With HSE06@PBE, we obtain for InAl<sub>3</sub>O<sub>6</sub> [Cm, monoclinic] (biaxial ε<sub>∥</sub> = -1%, (001) plane) a calculated electronic band gap of 4.83 eV.
With WC, we obtain for In4P3As [Amm2] a calculated electronic band gap of 0.26 eV.
Calculations on PtNi<sub>3</sub>Si<sub>4</sub> [Pm, monoclinic] (biaxial ε<sub>∥</sub> = +1.5%, (001) plane) with LDA yield a calculated electronic band gap of 0.00 eV.
With PBEsol, we obtain for Nb2MoCN2 [P3m1] a calculated electronic band gap of 0.00 eV.
With GW (G0W0 from PBE), we obtain for t-ZrO<sub>2</sub> a calculated electronic band gap of 5.51 eV. Measurements on ZrO2 (P42/nmc) find a band gap of 5.8 eV (tetragonal).
Calculations on paraelectric LiNbO3 [R-3c] with HSE06@PBE yield a calculated electronic band gap of 4.55 eV. Experimentally, LiNbO3 (trigonal, R3c) has a band gap of 4.0 eV.
With PBE+D3(BJ), we obtain for AlSb [Cmcm, orthorhombic] a calculated electronic band gap of 0.00 eV. In the lab, AlSb (F-43m) shows a band gap of 1.6 eV.
Calculations on TiTaNbN<sub>3</sub> [P3m1, trigonal] (under 10 GPa) with PBE yield a calculated electronic band gap of 0.00 eV.
Calculations on Mo<sub>2</sub>Se<sub>3</sub>Te [P3m1, trigonal] with GW (G0W0 from PBE) yield a calculated electronic band gap of 0.85 eV. When Mo2Se3Te (alloy, P63/mmc) is measured, the optical gap is 1.42 eV (1 layer, photoluminescence peak).
Calculations on Au6GaSb [Pmm2] with LDA yield a calculated electronic band gap of 0.00 eV.
With PBEsol, we obtain for Au<sub>3</sub>Ag<sub>2</sub>Cu<sub>2</sub>Al<sub>2</sub> [P3m1, trigonal] (under 1.5 GPa) a calculated electronic band gap of 0.00 eV.
With HSE06@PBE, we obtain for LaLi<sub>2</sub>InO<sub>4</sub> [C2/m, monoclinic] (under 10 GPa) a calculated electronic band gap of 4.02 eV.
Calculations on Cd<sub>4</sub>Mn<sub>2</sub>Se<sub>3</sub>Te<sub>3</sub> [Pm, monoclinic] with HSE06 yield a calculated electronic band gap of 1.27 eV.
With HSE06, we obtain for a two-dimensional structure of ZrPbPBr a calculated electronic band gap of 0.00 eV.
Calculations on Cu<sub>2</sub>ZnSnSSe<sub>3</sub> [Cm, monoclinic] (biaxial ε<sub>∥</sub> = +1%, (001) plane) with PBEsol+D3(BJ) yield a calculated electronic band gap of 0.00 eV. In the lab, Cu2ZnSn(S0.25Se0.75)4 (alloy, kesterite, I-4) shows an optical gap of 1.1 eV (film, solar cell absorber, S/(S+Se) ratio by EDS, external quantum efficiency).
With PBEsol, we obtain for PbSrZr<sub>2</sub>O<sub>6</sub> [Amm2, orthorhombic] a calculated electronic band gap of 3.40 eV.
With LDA+U, we obtain for GeSiO4 [P21] a calculated electronic band gap of 3.92 eV.
Calculations on AlGaAsP [Pmm2] (+2.4% biaxial strain in the (010) plane) with PBE+D3(BJ) yield a calculated electronic band gap of 1.28 eV.
Calculations on SnZn<sub>2</sub>O<sub>3</sub> [P3m1, trigonal] with HSE06 yield a calculated electronic band gap of 0.00 eV.
With PBE, we obtain for Pb2TiSnO6 [P4/mmm] (remark: doubtful) a calculated electronic band gap of 1.88 eV.
With PBEsol, we obtain for zinc blende GaN (biaxial ε<sub>∥</sub> = +2%, (110) plane) a calculated electronic band gap of 1.40 eV. As measured, unstrained GaN (zincblende, F-43m) has a band gap of 3.3 eV (0 K, direct).
Calculations on TiO<sub>2</sub> [Pnma, orthorhombic] (biaxial ε<sub>∥</sub> = +3%, (010) plane) with PBEsol yield a calculated electronic band gap of 3.01 eV. Experiment gives unstrained TiO2 (phase not stated) a band gap of 3.2 eV (pure).
With GW (G0W0 from PBE), we obtain for BaSrSnTiO6 [Pmm2] a calculated electronic band gap of 4.87 eV.
With LDA, we obtain for low cristobalite (SiO<sub>2</sub>) a calculated electronic band gap of 5.51 eV. Experimentally, SiO2 (phase not stated) has a band gap of 8.95 eV.